DFT results

Q: What does DFT-HSE06 give for BaSrW2O8 (I-4) (+0.75% (001) biaxial strain)?
A: The computed minimum direct band gap is 5.920 eV.

Q: What does revPBE give for rock-salt CaTe (Fm-3m) (uniaxial [001] strain of -1%)?
A: The computed minimum direct band gap is 2.579 eV.

Task: estimate the DFT-PBEsol result for a 2D form of ZrAsBr (in-plane uniaxial ε = +2.4%, ⊥ shortest lattice translation).
Answer: computed minimum direct band gap 1.651 eV

Q: What does DFT-PBEsol give for Ga2Al3BN6 (P3m1)?
A: The computed minimum direct band gap is 2.797 eV.

Q: What does HSE06@PBE give for omeiite (OsAs2) (+1% (010) biaxial strain)?
A: The computed minimum direct band gap is 1.508 eV.

Task: estimate the DFT-HSE06 result for a 2D form of GeSe.
Answer: computed minimum direct band gap 3.241 eV

Experiment gives Zn0.6Mg0.4O (alloy, wurtzite, P63mc) an optical gap of 4.35 eV (film, 298 K, approximate, excitonic absorption edge, barrier layers, optical transmittance).
Q: What does DFT (LDA) give for Mg2Zn3O5 (Imm2)?
A: The computed minimum direct band gap is 1.776 eV.

Experimentally, MnSe (F-43m) has a band gap of 3.4 eV (film).
Q: What does HSEsol give for MnSe (P63/mmc)?
A: The computed minimum direct band gap is 2.330 eV and the maximum atom-resolved spin moment is 4.330 μB.

In experiments on Si3N4 (c (cubic), Fd-3m), the band gap is 4.8 eV.
Q: What does DFT-PBEsol give for willemite-II Si3N4 (I-43d)?
A: The computed minimum direct band gap is 4.127 eV.

Q: What does HSE06@PBE give for GeSi2 (C2/m) (+3% strain along the [100] axis, no transverse cell relaxation)?
A: The computed minimum direct band gap is 0.849 eV.

Task: estimate the HSE06@PBE result for NaGe2N3 (Cmc21) (-2.25% uniaxial strain along [010]).
Answer: computed minimum direct band gap 3.813 eV

Q: What does DFT-PBEsol give for 2H-AuAlO2 (P63/mmc) (+1% biaxial strain in the (0001) plane)?
A: The computed minimum direct band gap is 1.817 eV.

Q: What does PBE0 give for InGaAlAs3 (P3m1) (keeping the InGaAlSb3 lattice) (remark: doubtful: the run may have ended in a false, metastable or unconverged electronic or spin state)?
A: The computed minimum direct band gap is 0.654 eV.

In experiments on BN (hexagonal (layered), P63/mmc), the smallest direct gap is 6.42 eV (film, 300 K, photocurrent excitation spectroscopy).
Task: estimate the revPBE result for wurtzite BN (-0.8% (10-10) biaxial strain).
Answer: computed minimum direct band gap 8.262 eV

Measurements on GaTe0.5Se0.5 (alloy, monoclinic, C2/m) find a band gap of 1.8 eV (nanostructure, photoluminescence).
Task: estimate the HSE06@PBE result for Ga2TeSe (P3m1) (uniaxial [11-20] strain of -0.8%).
Answer: computed minimum direct band gap 0.725 eV

Task: estimate the PBE+D3(BJ) result for Mg2SbI (R3m).
Answer: computed minimum direct band gap 0.336 eV

Experimentally, RbBr (rocksalt, Fm-3m) has a band gap of 7.4 eV.
Task: estimate the rev-vdW-DF2 result for B2 RbBr.
Answer: computed minimum direct band gap 4.182 eV

Task: estimate the GLLB-SC result for AlB5N6 (Cm).
Answer: computed minimum direct band gap 8.060 eV

Task: estimate the DFT (LDA) result for K2AgI3 (P-3m1).
Answer: computed minimum direct band gap 2.223 eV

Experimentally, YTaO4 (C2/c) has an optical gap of 5.0 eV (single crystal, absorption edge from Tauc plots of polarized transmittance).
Task: estimate the HSE06@PBE result for M'-type YTaO4.
Answer: computed minimum direct band gap 6.371 eV

Experimentally, SiO2 (P42/mnm) has an optical gap of 8.75 eV (single crystal, 290 K, optical absorption threshold).
Task: estimate the HSE06@PBE result for SiO2 (P6422).
Answer: computed minimum direct band gap 7.639 eV

Task: estimate the DFT-HSE06 result for Ba2TiSnO6 (P4/mmm) (uniaxial [001] strain of +2%).
Answer: computed minimum direct band gap 4.258 eV

Q: What does PBEsol+D3 give for InSbSe2Te (R3m) (+1% (0001) biaxial strain)?
A: The computed minimum direct band gap is 0.307 eV.

Q: What does DFT-PBEsol give for a 2D form of Al5InTe3Se3 (isotropic in-plane strain of +1%)?
A: The computed minimum direct band gap is 1.746 eV.

Task: estimate the GW (G₀W₀@PBE) result for 2H-CuAlO2 (+1.2% (0001) biaxial strain).
Answer: computed minimum direct band gap 3.080 eV

Task: estimate the HSE06@PBE result for Ca2Ta2O7 (Fd-3m).
Answer: computed minimum direct band gap 4.315 eV

Q: What does PBEsol+D3 give for Mg3H4O5 (P-3m1) (uniaxial [1-100] strain of +2.4%)?
A: The computed minimum direct band gap is 3.856 eV.

Experimentally, Mo0.25W0.75S2 (alloy, P63/mmc) has a band gap of 2.27 eV (1 layer, 300 K, scanning tunnelling spectroscopy).
Q: What does TPSS give for W3MoS8 (Imm2) (uniaxial [100] strain of -3%)?
A: The computed minimum direct band gap is 1.471 eV.

Task: estimate the DFT-HSE06 result for SnGeS2 (Pmc21).
Answer: computed minimum direct band gap 1.934 eV

Q: What does HSE06@PBE give for Li2PtF6 (P42/mnm) (+3% (001) biaxial strain)?
A: The computed minimum direct band gap is 4.679 eV.

Experiment gives unstrained RuSi (P213) a band gap of 0.31 eV (activated resistivity).
Task: estimate the HSE06@PBE result for FeSi-type RuSi (P213) (+1.5% uniaxial strain along [111]) (remark: doubtful: the step to a band edge, which was taken from another method's bands, may not hold here).
Answer: computed minimum direct band gap 0.390 eV

Measurements on unstrained ZnTiO3 (R-3) find a band gap of 3.1 eV.
Q: What does DFT-PBEsol give for ilmenite-type ZnTiO3 (R-3) (+2.4% biaxial (11-20) strain at constant perpendicular cell length)?
A: The computed minimum direct band gap is 3.059 eV.